Measurements on ZnGeAs2 (I-42d) find a band gap of 1.15 eV. With QSGW, we obtain for chalcopyrite ZnGeAs2 (No. 122) an Eg^dir (QSGW) of 1.29 eV.
Calculations on Cd4Ta2O9 (No. 165) with QSGW yield an Eg^dir (QSGW) of 5.43 eV.
Calculations on TiSi2O6 (No. 15) with QSGW yield an Eg^dir (QSGW) of 7.71 eV.
Calculations on Zn3MoN4 (No. 31) with QSGW yield an Eg^dir (QSGW) of 4.10 eV.